Calculated properties

Pb2S2SeSn in Cm, no. 8 by SevenNet-0 (machine-learned potential) -> isotropic shear modulus μ (Hill approximation) 12.12 GPa, E_Hill 33.16 GPa, Hill-averaged Poisson ratio 0.368, aggregate compressional wave velocity V_P 2.917 km/s, aggregate shear-wave velocity V_S 1.333 km/s, Debye temperature derived from elastic moduli 148.3 K
ordered Hf0.5Zr0.5N in C2/m, no. 12 by LAK -> electronic DOS in a window of about ±0.4 eV centered on the Fermi energy 0.300 states/eV per atom
Si4Ti3V in Pmmm, no. 47, Zr on the Ti site (Zr_{Ti}) (site 3 of 3), 1 in 12 by r²SCAN -> electronic DOS in a window of about ±0.4 eV centered on the Fermi energy 0.576 states/eV per atom
AsKNa2O4 in I-42m, no. 121, (100) face, 14.3 Å film by r²SCAN -> surface energy σ 0.6 J/m²
S5Ta3Te in Cm, no. 8, ultrathin sheet, 1 layer by PBE+D3(BJ) (remark: doubtful) -> electronic DOS in a window of about ±0.2 eV centered on the Fermi energy 0.336 states/eV per atom
Al2In2NSb3 in Cmm2, no. 35 by MACE-MPA-0 (machine-learned potential) -> mean atomic volume 26 Å³ per atom
In2AlAs2Sb in Imm2, (100) surface, 6.4 Å film by WC -> calculated bandgap 0.3 eV
W3Ag2 in Fmmm, (010) surface, 4.4 Å film by AM05 (remark: doubtful: it includes the strain energy of another functional's geometry) -> surface energy σ 2.3 J/m²
AuBr in P42/ncm by PBE+D3(BJ) (remark: doubtful) -> m_h* (harmonic average over directions) 0.704 m_e
CNb in P6_3/mmc, no. 194, (10-10) face, 16.2 Å film by r²SCAN -> surface energy σ 2.6 J/m²; vs measured: CNb (Fm-3m): mean surface energy = 2.35 J/m²
CsSrI3 in P1 by GGA-PBE -> mean atomic volume 55 Å³ per atom
S2W in P6_3/mmc, no. 194, ultrathin sheet, 1 layer by PBE+D3(BJ) -> ionization energy 5.7 eV; vs measured: S2W (R3m): ionisation energy = 5.74 eV (film, 1 layer)